| crystal | space group | experiment | method | atomic volume [Å³/atom] |
|---|---|---|---|---|
| orthorhombic CuPS | Pnma | - | DFT-r2SCAN | 17.3 |
| Sc2MgN | P63/mmc | - | DFT (LDA) | 16.9 |
| hexagonal Cu2HfSn | P63/mmc | - | DFT-r2SCAN | 16.6 |
| tetragonal Ag16ScGa7B8S32 | I-4 | - | r2SCANh | 18.9 |
| tetragonal Ba2Bi | I4/mmm | - | r2SCAN+rVV10 | 44.4 |
| ilmenite-type CoTiO3 | - | volume 10.31 Å³/atom (diffraction) | DFT-HSE06 | 10.3 |
| tetragonal Sc2CuSb4 | P-4m2 | - | DFT-r2SCAN | 23.1 |
| orthorhombic SmErO3 | Pnma | - | r2SCAN+rVV10 | 14.1 |
| D022 HfGa3 | - | volume 17.01 Å³/atom (diffraction) | DFT-r2SCAN | 16.8 |
| orthorhombic Ga2GeS | Pna21 | - | DFT-r2SCAN | 22.1 |
| monoclinic RbKSiS3 | C2/m | - | DFT-HSE06 | 29.3 |
| trigonal BaBi2O6 | P-31m | - | r2SCANh | 17.3 |
| monoclinic NdDyC4 | C2/m | - | DFT-r2SCAN | 14.8 |
| Mg2HgTe3 | Cc | - | DFT-HSE06 | 34.3 |
| orthorhombic Pu2Al3Si4 | Cmce | - | DFT-r2SCAN | 18.0 |
| WIr2 | Immm | - | DFT-r2SCAN | 14.7 |